DFT results

r²SCAN+SOC predicts that AuPdPtZr (Pmmm) has a computed electronic band gap of 0.00 eV.

Measurements on Ru (P63/mmc) find a band gap of 0 eV (a metal, no gap). AM05 predicts that hcp Ru (P6₃/mmc) has a computed electronic band gap of 0.00 eV.

HSE gives ordered In₀.₂₅Ga₀.₂₅Al₀.₅P (Cm) (-1.5% equibiaxial strain in (001)) a computed electronic band gap of 2.09 eV.

GGA-PBEsol predicts that NiV₅ (Cmmm) (at 3 gigapascals) has a computed electronic band gap of 0.00 eV.

vdW-DF-cx predicts that AgZn2AlS4 (I-42m) (on the lattice of NaZn2AlS4) has a computed electronic band gap of 1.83 eV.

LDA (VWN) gives GeTiW (P6̄2m) a computed electronic band gap of 0.00 eV.

LC-ωPBE gives Cs₂I₆Th (P3̄m1) a computed electronic band gap of 8.85 eV.

SCAN predicts that V₃Zn (Cmmm) has a computed electronic band gap of 0.00 eV.